Calculated properties

Within GGA-PBE, Ba$_{2}$RuTaO$_{6}$ (space group Fm-3m) (+3% uniaxial strain along [001]) is found to have an electronic density of states near the Fermi level (within about 0.2 eV) of 0.344 states/eV per atom, an electron spin polarization in an energy window around E$_{F}$ of -84.12 % and a max. atomic spin moment m$_{s}$ of 0.740 μB.

Er (space group Fm-3m) was studied in PW91, where its net spin moment equals 2.56 μB per atom. When Er (P63/mmc) is measured, the saturation moment per atom is 9 μB.

Within DFT-LDA, MoSSe (space group P-6m2) is found to have a computed smallest direct gap of 0.956 eV.

Within GGA-PBE, W$_{2}$MoO$_{9}$ (space group Cmmm) (+2% biaxial strain in the (010) plane, other dimensions held) is found to have a mean nearest-neighbour distance of 1.934 angstrom, a shortest W–X distance (X in the first shell) of 1.924 angstrom and a first-shell W bond distance (max.) of 1.953 angstrom.

Within rev-vdW-DF2, GeSe2 (space group Fdd2) is found to have a ΔH$_{f}$ of -0.20 eV per atom. In the lab, GeSe2 (phase not stated) shows a formation enthalpy of -90 kJ/mol (298 K).

fcc cobalt was studied in PW91, where its atomic volume equals 11.0 Å³/atom. Experimentally, Co (Fm-3m) has a volume of 11.17 Å³/atom (diffraction).

PtCuAl (space group F-43m) was studied in GGA-PBE, where its atomic volume equals 16.0 Å³/atom.

Within GGA-PBEsol, NaMgHBr$_{2}$ (space group Pmmm) is found to have an effective mass of electrons of 0.36 m_e.

CoZnTe$_{2}$ (space group P-4m2) was studied in MACE-MPA-0 (machine-learned potential), where its bulk modulus equals 42 GPa.

Within GGA-PBE, titanium aluminide (space group P-6m2) (+1% biaxial strain in the (0001) plane) is found to have a lowest zone-center optical phonon frequency (negative if imaginary) of 181.2 cm^-1.

Within DFT-LDA, a two-dimensional structure of TiSn$_{2}$S$_{6}$ is found to have a ΔH$_{f}$ of -0.75 eV per atom.

GeSi$_{5}$N$_{8}$ (space group Pm) (+1.2% biaxial strain in the (010) plane) was studied in GFN1-xTB (tight binding), where its atomic volume equals 11.8 Å³/atom.

Within AM05, AgInSn$_{2}$ (space group P-6m2) (remark: doubtful) is found to have an electronic density of states near the Fermi level (within about 0.2 eV) of 0.441 states/eV per atom.

Within PET-OMAD-S (machine-learned potential), ZrSiC$_{2}$ (space group P3m1) is found to have a lowest zone-center optical phonon frequency (negative if imaginary) of 49.38 cm^-1.

Ga$_{2}$Al$_{3}$P$_{5}$ (space group Imm2) was studied in GGA-PBEsol, where its unit-cell edge length a equals 3.863 angstrom, its lattice parameter b equals 19.30 angstrom, its unit-cell parameter c equals 5.454 angstrom, its theoretical density equals 3.064 g/cm3 and its mean nearest-neighbour distance equals 2.362 angstrom.

Nb2ZrO6 (space group Immm) was studied in GGA-PBE, where its electronic density of states near the Fermi level (within about 0.2 eV) equals 1.018 states/eV per atom.

Bi$_{2}$SbCl (space group R-3m) was studied in GGA-PBEsol, where its theoretical density equals 8.489 g/cm3, its mean nearest-neighbour distance equals 3.081 angstrom, its unit-cell edge length a equals 4.756 angstrom, its unit-cell parameter c equals 17.23 angstrom and its average Bi-site bond length (6 nearest neighbors) equals 3.100 angstrom.

α-tin monoxide (space group P4/nmm) was studied in PBE+D3(BJ) (remark: without LO-TO splitting), where its maximum zone-center phonon frequency (no LO-TO splitting) equals 451 cm^-1.

SiGe (space group Imm2) was studied in SevenNet-l3i5 (machine-learned potential), where its atomic volume equals 22.0 Å³/atom.

Within GGA-PBE, FeNi2ZnAl2 (space group Pm) is found to have an atomic volume of 12.0 Å³/atom.

Within PET-OMat-S (machine-learned potential), FeCoMnNi (space group Pmmm) is found to have a polycrystalline shear modulus in the Voigt-Reuss-Hill approximation of 82.03 GPa and a VRH Young's modulus of 198.8 GPa. In the lab, FeCoMnNi (Fm-3m) shows a shear modulus of 77 GPa (polycrystal).

Within PET-OMAD-S (machine-learned potential), Y$_{2}$ScAlO$_{6}$ (space group I4/m) (at 4 GPa) is found to have an atomic volume of 10.8 Å³/atom.

Within PET-MAD-S 1.6 (machine-learned potential), HfZrNbN$_{3}$ (space group Imm2) (+2% uniaxial strain along [100]) is found to have an elastic strain energy of 3.304 meV/atom and a uniaxial stress σ (positive in tension) of 4.632 GPa.

Within GGA-PBEsol, rhombohedral BiFeO3 (space group R3c) (+0.75% biaxial strain in the (0001) plane) is found to have a lattice strain perpendicular to the (0001) planes of -0.628 %.